Compound & Space group & System & Theory & Remark & Result & expt. \\
\hline
CrPb2 & P6222 & - & DFT-LDA & - & net magnetic moment μ 1.33 μB/atom & - \\
CuAl2 & P-3m1 & on the lattice of NiAl2 & GGA-PBEsol & - & density of states within about 0.2 eV of the Fermi energy 0.223 states/eV per atom & - \\
Cd1 Te2 Zn1 & P$\bar{4}$m2 & - & DFT-LDA & - & cell volume per atom 30.0 Å³ per atom & - \\
delafossite ScCuO$_{2}$ & R$\bar{3}$m & - & GGA-PBEsol & - & lowest optical phonon frequency at Γ (imaginary shown as negative) 134.7 cm⁻¹; lattice thermal conductivity at 300 K, averaged over x, y and z 16.55 W/mK; lattice thermal conductivity perpendicular to the c axis at 300 K 16.16 W/mK; c-axis κ$_{lat}$ at 300 K 17.32 W/mK; orientation-averaged phonon thermal conductivity at 300 K for isotopically pure material 16.79 W/mK & - \\
GaAlN2 & I-42d & - & GGA-PBEsol & - & elastic constant C$_{13}$ 152.6 GPa; elastic constant C$_{33}$ 280.8 GPa; elastic constant C$_{44}$ 165.5 GPa; Poisson's ratio (Hill) 0.258; Vickers hardness predicted by an empirical model 16.97 GPa; longitudinal sound speed in the polycrystalline material 8.523 km s⁻¹ & - \\
cubic boron monoarsenide & F$\bar{4}$3m & external pressure of 10 GPa & GGA-PBEsol & - & cell volume per atom 12.8 Å³ per atom & BAs (F-43m) at ambient pressure: volume 13.63 Å³/atom (diffraction) \\
Cd1 H2 O2 & P$\bar{3}$m1 & (0001) biaxial strain, ε = +1% & PET-OMAD-S+D3(BJ) (machine-learned potential) & - & cell volume per atom 9.5 Å³ per atom & unstrained Cd1 H2 O2 (Cm): volume 9.85 Å³/atom (diffraction) \\
FeSi-type TcSi & - & - & GGA-PBEsol & without LO-TO splitting & top zone-centre optical mode 439 cm⁻¹ & - \\
Pd3Cu3Sn2 & P-6m2 & - & MACE-MPA-0 (machine-learned potential) & - & formation enthalpy -0.28 eV per atom & - \\
C1 Mo1 V1 W1 & P3m1 & - & GGA-PBE & - & cell volume per atom 13.2 Å³ per atom & - \\
ScInN2 & P4/mmm & -3% biaxial strain in the (001) plane & WC & - & computed minimum direct energy gap 0.974 eV & - \\
A15 W$_{3}$Si & - & - & rev-vdW-DF2 & - & cell volume per atom 14.9 Å³ per atom & - \\
vanadium monoarsenide (VAs) & P6$_{3}$/mmc & - & r²SCAN & - & resistivity ρ at 300 K 38.7 μΩ-cm & VAs (Pnma): resistivity 473 μΩ cm (powder, 300 K, four-lead) \\
zinc-blende ZnTe & - & - & r²SCAN & - & electron effective mass 0.11 m_e & electron mass 0.12 m_e (cubic (Td), single crystal) \\
face-centered cubic platinum & - & - & r²SCAN & - & mean free path of electrons at 300 K 5.059 nm & - \\
body-centered tetragonal indium metal & - & external pressure of 0.5 GPa & GGA-PBEsol & - & density of states within about 0.2 eV of the Fermi energy 0.443 states/eV per atom; average Fermi velocity 15.24 10⁵ m/s; direction-averaged ω$_{p}$ 10.83 eV; basal-plane Drude plasma energy ħω_p 11.01 eV; c-axis unscreened plasma energy 10.45 eV; ⟨ρλ⟩ (orientational average) 6.882 10⁻¹⁶ Ω m² & In (I4/mmm) at ambient pressure: plasma energy 10.9 eV (unrestricted Drude plus two-Lorentz fit) \\